{"formula": "YPbPS", "sg": "No. 123", "xc": "rVV10", "N(E) within ~0.2 eV of EF [states/eV per atom]": 0.055}
{"formula": "BeGeCTe", "sg": "No. 24", "xc": "PET-MAD-S 1.6 (machine-learned potential)", "formation energy [eV atom⁻¹]": 0.38}
{"formula": "fcc Ti", "xc": "r2SCAN", "volume per atom [Å³/atom]": 17.4, "experiment": "Ti (P63/mmc): volume 17.66 Å³/atom (diffraction)"}
{"formula": "PbSnHf2O6", "sg": "No. 123", "xc": "SevenNet-l3i5 (machine-learned potential)", "volume per atom [Å³/atom]": 14.3}
{"formula": "ordered Al0.75Ga0.25H3", "sg": "No. 166", "xc": "HSE06@PBE", "theoretical direct band gap [eV]": 4.304}
{"formula": "r-BN", "xc": "r2SCAN", "theoretical direct band gap [eV]": 5.403, "experiment": "BN (hexagonal (h-BN), P63/mmc): smallest direct gap 6.45 eV (film, doped, 300 K, photocurrent excitation spectroscopy)"}
{"formula": "Mg3B2Se6", "sg": "No. 58", "xc": "PBE+D3", "harmonic mean of the directional hole effective masses [m_e]": 0.991}
{"formula": "AuAlPt2F12", "sg": "P-1", "xc": "PET-MAD-S 1.6 (machine-learned potential)", "formation energy [eV atom⁻¹]": -1.95}
{"formula": "SmCa", "sg": "No. 123", "xc": "PET-OMat-S (machine-learned potential)", "formation energy [eV atom⁻¹]": 0.14}
{"formula": "BeBrCl", "sg": "No. 55", "case": "-3% axial strain in the [001] direction", "xc": "PBE+D3(BJ)", "static dielectric constant κ": 3.8}
{"formula": "MoC2", "sg": "P6222", "xc": "LDA", "volume per atom [Å³/atom]": 8.4}
{"formula": "ZrTa2Ni3Si6", "sg": "No. 71", "xc": "PBE", "magnetic moment [μB per atom]": 0.00}
{"formula": "ordered Zr0.25Ti0.75Si", "sg": "No. 47", "xc": "PBE", "remark": "doubtful: it includes the strain energy of another functional's geometry", "formation energy [eV atom⁻¹]": -0.52}
{"formula": "Hf3SiO8", "sg": "Immm", "case": "-0.8% uniaxial strain along [010]", "xc": "PBEsol", "volume per atom [Å³/atom]": 11.1}
{"formula": "C54 TiSi2", "sg": "Fddd", "case": "at 3 GPa", "xc": "PBEsol", "volume per atom [Å³/atom]": 13.5, "experiment": "TiSi2 (Fddd) at ambient pressure: volume 14.14 Å³/atom (diffraction)"}
{"formula": "ordered In0.5Ga0.25Al0.25N", "sg": "No. 6", "xc": "PBEsol", "effective mass of electrons [m_e]": 0.10}
{"formula": "LuScO2Br2", "sg": "P4mm", "xc": "SevenNet-l3i5+D3(BJ) (machine-learned potential)", "Voigt–Reuss–Hill shear modulus [GPa]": 24.37, "polycrystalline Young's modulus (Hill) [GPa]": 61.95, "elastic tensor component C11 [GPa]": 155.2, "elastic tensor component C12 [GPa]": 44.05, "elastic tensor component C13 [GPa]": 17.03, "elastic tensor component C33 [GPa]": 38.51}
{"formula": "rhombohedral BaTiO3", "case": "-1.5% axial strain in the [0001] direction", "xc": "rSCAN", "theoretical direct band gap [eV]": 3.023, "experiment": "unstrained BaTiO3 (P4mm): smallest direct gap 3.05 eV (298 K, optical absorption)"}
{"formula": "In2PI", "sg": "No. 187", "xc": "rev-vdW-DF2", "volume per atom [Å³/atom]": 37.0}
{"formula": "Ti3PtSi4", "sg": "No. 6", "case": "uniaxial [001] strain of -4.5%, laterally clamped", "xc": "r2SCAN", "N(E) within ~0.2 eV of EF [states/eV per atom]": 0.548, "uniaxial stress (+ tensile, − compressive) [GPa]": -8.607}
{"formula": "HfCl4", "sg": "No. 13", "case": "+4.5% [010]/[001] shear strain", "xc": "HSE06@PBE", "theoretical direct band gap [eV]": 5.410}
{"formula": "Zr2SiGe", "sg": "Pmmm", "xc": "PBE", "remark": "without LO-TO splitting", "highest Γ-point phonon frequency [cm^-1]": 315}
{"formula": "SiC", "sg": "No. 187", "xc": "LDA", "remark": "doubtful: it includes the strain energy of another functional's geometry", "formation energy [eV atom⁻¹]": 0.99, "experiment": "SiC (phase not stated): formation enthalpy -65.3 kJ/mol (298 K, marked uncertain)"}
{"formula": "ordered Mg0.2Zn0.8S0.8Se0.2", "sg": "No. 160", "case": "(10-10) in-plane biaxial strain of +1.5%", "xc": "MACE-MPA-0 (machine-learned potential)", "volume per atom [Å³/atom]": 21.9}